Simulation summary

formula & space group & system & method & remark & result & expt. \\
\hline
TaV4WC6 & P-6 & +1.6% biaxial strain in the (0001) plane, other dimensions held & PBE & - & computed band gap E_g 0.00 eV & - \\
monoclinic indium monoselenide & No. 12 & - & LDA & - & mean atomic volume 24.7 Å³/atom & - \\
gallium aluminum antimonide (GaAlSb₂) & No. 115 & - & PET-OMat-S (machine-learned potential) & - & mean atomic volume 30.1 Å³/atom & - \\
Ag-In compound Ag₇In₃ & No. 156 & - & PBE+D3(BJ) & - & cell length a 2.991 angstrom; c-axis lattice parameter 24.62 angstrom; crystallographic density D_x 9.574 g/cc; average nearest-neighbor distance ⟨d_NN⟩ 2.911 angstrom; shortest In–X distance (X in the first shell) 2.980 angstrom; d_max from In to its first coordination shell 3.065 angstrom & - \\
FeCoB2 & Pmn21 & - & MS2 & doubtful: it includes the strain energy of another functional's geometry & enthalpy of formation -0.28 eV per atom & - \\
scandium gallium aluminum nitride (Sc₂Ga₂AlN₅) & No. 160 & - & PET-OMAD-S+D3(BJ) (machine-learned potential) & - & enthalpy of formation -1.27 eV per atom & - \\
NiAs-type manganese selenide & - & uniaxial strain ε = +1% along [1-100] & LDA & - & mean atomic volume 17.4 Å³/atom & unstrained MnSe (P63mc): volume 24.70 Å³/atom (diffraction) \\
Al₃P₂As & No. 44 & - & r2SCAN & doubtful: it includes the strain energy of another functional's geometry & enthalpy of formation -0.71 eV per atom & - \\
Al2PAs & R3m & - & MACE-MPA-0 (machine-learned potential) & - & incompressibility 91 GPa & - \\
CdCl2-type nickel chloride & - & (0001) in-plane biaxial strain of +2%, no out-of-plane cell relaxation & r2SCAN & - & maximum site-projected spin moment 1.609 μ_B & unstrained NiCl2 (CdCl2 type, R-3m): ordered moment 2.11 μB (for Ni) \\
ScSbSeTe2 & P21/m & -4.5% biaxial strain in the (001) plane & GW (G0W0 from PBE) & - & computed smallest direct gap 1.483 eV & - \\
Zr2VSnSe8 & P-3m1 & - & PBE+D3(BJ) & - & magnetic moment per atom 0.09 μ_B/atom & - \\
NaSbSeTe & - & nanosheet, uniaxial Δa/a_0 = -2.4%, with a the shortest lattice vector & SevenNet-l3i5 (machine-learned potential) & - & E(ε) − E(0) 1.884 meV per atom; σ_2D (uniaxial, tensile positive) -1.059 N/m & - \\
tantalum niobium oxide (TaNbO₅) & No. 8 & -0.75% (001) biaxial strain & PBE & - & m_e* 0.79 m0 & - \\
iron phosphate-II & - & - & r2SCAN & doubtful: it includes the strain energy of another functional's geometry & enthalpy of formation -2.12 eV per atom & FePO4 (phase not stated): formation enthalpy -299.6 kcal/mol (298 K) \\
delta′-dititanium nitride & No. 141 & under 7.5 GPa pressure & PBEsol & - & density of states within about 0.2 eV of the Fermi energy 0.420 states/eV per atom & - \\